[DFT-PBE] CaAl2PbSi (space group P3m1): heat of formation = -0.14 eV atom⁻¹
[DFT (LDA)] BiScO3 (space group R3c): heat of formation = -2.58 eV atom⁻¹
[PET-MAD-S 1.6 (machine-learned potential)] Zr2CN (space group C2/m): heat of formation = -1.58 eV atom⁻¹
[MACE-MPA-0 (machine-learned potential)] HfSnGeSiO8 (space group P2), 2 + 2 superlattice: heat of formation = -2.48 eV atom⁻¹
[MACE-MPA-0 (machine-learned potential)] TaNb2C3 (space group Cm): heat of formation = -0.22 eV atom⁻¹
[PET-OMat-S (machine-learned potential)] Zn2STe (space group P3m1): heat of formation = -0.57 eV atom⁻¹
[revPBE+D3] hexagonal Na3P (space group P6_3/mmc) (remark: doubtful: it includes the strain energy of another functional's geometry): heat of formation = -0.38 eV atom⁻¹; vs lab value: formation enthalpy = -32 kcal/mol (Na3As type)
[DFT (LDA)] BAlSb2 (space group P3m1): heat of formation = 0.30 eV atom⁻¹
[DFT-PBE] YTaO4 (space group I-4m2): heat of formation = -3.23 eV atom⁻¹; vs lab value: YTaO4 (M' monoclinic, P2/c): formation enthalpy = -2067 kJ/mol, or -3.571 eV/atom (powder, 298 K, oxide melt solution calorimetry with literature oxide enthalpies)
[DFT-PBE] ZrNbCN (space group P4mm), 2 + 2 superlattice: heat of formation = -1.06 eV atom⁻¹
[PBE+D3(BJ)] HfTiSe2TeS (space group P3m1), superlattice with a 2 + 2 repeat: heat of formation = -1.17 eV atom⁻¹
[DFT-PBEsol] CaMgAsI (space group Pmm2): heat of formation = -0.90 eV atom⁻¹
[DFT-PBE] FeCoPt2Pd2Ni2 (space group Pmmm), superlattice with a 2 + 2 repeat: heat of formation = -0.08 eV atom⁻¹
[SCAN] K2SeBr3Cl3 (space group R3m), superlattice with a 1 + 1 repeat (remark: doubtful: it includes the strain energy of another functional's geometry): heat of formation = -1.22 eV atom⁻¹
[DFT-PBE] FeCo2BSn (space group P4/mmm) (remark: doubtful): heat of formation = -0.08 eV atom⁻¹
[SevenNet-0+D3(BJ) (machine-learned potential)] LiCuTa2O6 (space group R-3), 2 + 2 superlattice: heat of formation = -2.41 eV atom⁻¹